Simulation summary

Q: What does r²SCAN give for NbAs2 (I4/mmm)?
A: The density of states within about 0.2 eV of the Fermi level is 0.454 states/eV per atom, the mean Fermi velocity is 8.368 10⁵ m/s, the shear modulus (Hill average) is 93.71 GPa, the Young's modulus (Hill average) is 231.2 GPa, the elastic constant C11 is 263.0 GPa and the elastic constant C12 is 99.88 GPa.

When Ba2CaTeO6 (Fm-3m) is measured, the highest zone-centre phonon is 748 cm⁻¹ (powder, Raman).
Q: What does GGA-PBE give for Ba2CaTeO6 (I4/m) (remark: without LO-TO splitting)?
A: The highest zone-center phonon frequency is 702 cm-1.

In experiments on Si3N4 (beta, P63/m), the highest zone-centre phonon is 1045 cm⁻¹ (ceramic, 300 K, micro-Raman).
Task: estimate the GGA-PBEsol result for γ-Si3N4 (Fd-3m) (remark: without LO-TO splitting).
Answer: highest zone-center phonon frequency 955 cm-1

Task: estimate the rev-vdW-DF2 result for ordered Si1.5Ge0.5C (P3m1) (pressurized to 2 GPa).
Answer: volume 14 Å³/atom

Task: estimate the PET-OMat-S (machine-learned potential) result for CaTaTe3 (P63/mmc).
Answer: formation energy -0.5 eV/atom

Task: estimate the PBE+D3(BJ) result for ScAsSe2Te (R3m) (on the lattice of ScSbSe2Te) (remark: without LO-TO splitting).
Answer: highest zone-center phonon frequency 246 cm-1

Q: What does GGA-PBE give for Li2LuInO4 (I-4m2)?
A: The mean electron effective mass is 0.37 m_e.

Measurements on unstrained BaF2 (cubic fluorite, Fm-3m) find a band gap of 11.0 eV.
Task: estimate the HSE06@PBE result for frankdicksonite (BaF2) (under biaxial strain of -3% in the (110) plane, other dimensions fixed).
Answer: calculated band gap 8.9 eV

Task: estimate the GGA-PBE result for V12AlSn3 (Pmmm) (at 10 GPa).
Answer: calculated band gap 0.0 eV

Task: estimate the GGA-PBE result for ordered ZnS0.75Te0.25 (Cm) (biaxial ε∥ = -2%, (001) plane).
Answer: volume 22 Å³/atom

Task: estimate the MACE-MPA-0 (machine-learned potential) result for CuInTe2 (C2/m) (biaxial ε∥ = -1%, (100) plane).
Answer: energy relative to the unstrained cell -0.381 meV/atom and mean in-plane stress, positive in tension -0.193 GPa

Task: estimate the GGA-PBEsol result for ZnGaPS (R3m) (biaxial ε∥ = -1.5%, (0001) plane).
Answer: volume 19 Å³/atom

Task: estimate the GGA-PBEsol result for VNbO4 (Pc) (+1.6% biaxial strain in the (001) plane).
Answer: lattice constant a 5.623 Å, lattice constant b 4.775 Å, lattice constant c 5.494 Å, density 5.218 g/cm³, mean distance to the nearest neighbour 1.933 Å and shortest distance from Nb to its first shell of neighbours 1.918 Å

Task: estimate the mBJ result for CaH2GeO4 (I-42d) (pressurized to 6 GPa).
Answer: mean electron effective mass 0.55 m_e

Task: estimate the vdW-DF result for NbWHf2O8 (Pm).
Answer: density of states within about 0.4 eV of the Fermi level 0.421 states/eV per atom

Q: What does r²SCAN give for CoAl (P-6m2)?
A: The net magnetic moment is 0.5 μB/atom.

Q: What does LDA give for HfZrN2 (P-6m2)?
A: The density of states within about 0.2 eV of the Fermi level is 0.253 states/eV per atom.

Q: What does GGA-PBEsol give for ordered In0.5Sc0.5N (P3m1)?
A: The density is 6.598 g/cm³, the mean distance to the nearest neighbour is 2.263 Å, the lattice constant a is 3.236 Å, the lattice constant c is 15.63 Å and the mean distance from the In site to its 6 nearest neighbours is 2.311 Å.

Task: estimate the GGA-PBEsol result for MnFeCr4S8 (F-43m) (under uniaxial strain of -1% in the [110] direction) (remark: not the ground state; doubtful: the average over energy may be far from the value at the Fermi level itself, and can even change the other way).
Answer: density of states within about 0.4 eV of the Fermi level 0.520 states/eV per atom and spin polarisation near the Fermi level -21.27 %

Task: estimate the RPBE result for La3TiAl2O9 (P4/mmm) (remark: doubtful: it includes the strain energy of another functional's geometry).
Answer: formation energy -3.0 eV/atom

Q: What does HSE06@PBE give for perovskite KMgF3?
A: The calculated smallest direct gap is 9.827 eV.

Q: What does MACE-MPA-0 (machine-learned potential) give for Pb2SnTiO6 (R3m)?
A: The lowest optical phonon at the zone centre (negative if imaginary) is -99.06 cm⁻¹.

Task: estimate the LDA result for B2NP (P3m1) (under uniaxial strain of -0.5% in the [1-100] direction).
Answer: volume 9 Å³/atom

Task: estimate the PET-OMat-S (machine-learned potential) result for WOs2Al (Fm-3m) (remark: without LO-TO splitting).
Answer: highest zone-center phonon frequency 291 cm-1